Computed values

InGaGe$_{2}$Te (C222$_{1}$, orthorhombic) / r2SCAN+rVV10 / bulk modulus 53 GPa
CuZr$_{2}$O$_{5}$ (P-1, triclinic) / DFT-r2SCAN / calculated least direct gap 1.57 eV
Ti (P6/mmm, hexagonal) / DFT-r2SCAN (remark: the magnetic order is undecided) / net magnetic moment 0.1 μB per atom
ScCo2Sn (P4/mmm) / DFT-r2SCAN / formation energy -0.3 eV per atom
Re$_{3}$Si (R-3c, rhombohedral) / DFT-r2SCAN / net magnetic moment 0.0 μB per atom
LiCrTc$_{2}$O$_{6}$ (R3, rhombohedral) / r2SCAN linear response / magnon bandwidth by linear response 249 meV / mean-field Curie temperature by linear response 965 K / spin-wave stiffness by linear response 417 meV Å²
Al$_{4}$WO$_{8}$ (P2$_{1}$/c, monoclinic) / DFT-HSE06 / formation energy -2.8 eV per atom
YAgTa$_{2}$Te$_{6}$ (P-1, triclinic) / r2SCAN+rVV10 / energy above competing phases 45 meV/atom / cohesive energy 4.57 eV/atom / states at Fermi level 0.36 per eV per atom
TaO$_{2}$ (P2$_{1}$/c, monoclinic) / DFT-HSE06 / calculated least direct gap 1.33 eV [experiment: TaO2 (P42/mnm): band gap 0.3 eV (film, spectroscopic ellipsometry)]
half-Heusler LaAuPb / DFT-r2SCAN / volume 29 Å³ per atom
Cr$_{7}$Ge (P2$_{1}$/m, monoclinic) / DFT-r2SCAN / density 6.74 g/cm³ / energy above competing phases 22 meV/atom / cohesive energy 3.52 eV/atom / states at Fermi level 0.33 per eV per atom
AgSbTeS (Pnma, orthorhombic) / DFT-HSE06 / calculated least direct gap 0.93 eV / calculated band gap with spin-orbit coupling 0.77 eV
ordered In$_{0.5}$Al$_{0.5}$F$_{2}$ (P4/mbm, tetragonal) / r2SCAN+rVV10 / net magnetic moment 0.0 μB per atom
YCoMnF$_{7}$ (Pna2$_{1}$, orthorhombic) / r2SCAN+U / net magnetic moment 0.0 μB per atom
TiV$_{2}$O$_{6}$ (Pnnm, orthorhombic) / r2SCAN+U / formation energy -2.7 eV per atom
V$_{2}$SiO$_{4}$ (Pnma, orthorhombic) / DFT-HSE06 / mean altermagnetic splitting in HSE06 0.003 eV
Hg$_{2}$IF (P-42$_{1}$m, tetragonal) / r2SCAN+rVV10 / formation energy -0.8 eV per atom
Zn$_{10}$Fe$_{3}$P$_{11}$S$_{36}$ (P1, triclinic) / DFT-HSE06 / calculated band gap 1.4 eV
Fe$_{3}$B$_{5}$ (P2$_{1}$/m, monoclinic), double counting: fixed, bands: pbesol, kelvin: 600 / PBEsol+DMFT at 600 K with a fixed double counting, paramagnetic / paramagnet's gap by DMFT 0.0 eV / mass enhancement by DMFT 2.27 / electronic heat capacity coefficient γ by DMFT, per formula unit 49.2 mJ/(mol K²) / paramagnet's largest lasting local moment along one axis by DMFT 1.03 μB / largest instantaneous local moment along one axis by DMFT 1.93 μB
Er$_{2}$MoO$_{5}$ (C2/m, monoclinic) / DFT-r2SCAN / volume 13 Å³ per atom
AlO(NO$_{3}$) (Pca2$_{1}$, orthorhombic) / r2SCAN+rVV10 / calculated least direct gap 4.28 eV
Zr$_{2}$O$_{2}$Te (I4/mmm, tetragonal) / DFT-r2SCAN / density 7.17 g/cm³ / energy above competing phases 116 meV/atom / cohesive energy 6.41 eV/atom / states at Fermi level 0.14 per eV per atom
Ni$_{2}$InGaO$_{5}$ (P2, monoclinic) / r2SCAN+U / net magnetic moment 0.1 μB per atom
VBrF$_{2}$ (I4$_{1}$/amd, tetragonal) / r2SCAN+U / largest atomic moment 1.52 μB / magnetisation 0.29 T / lead of parallel spins over the best other order 7 meV per magnetic atom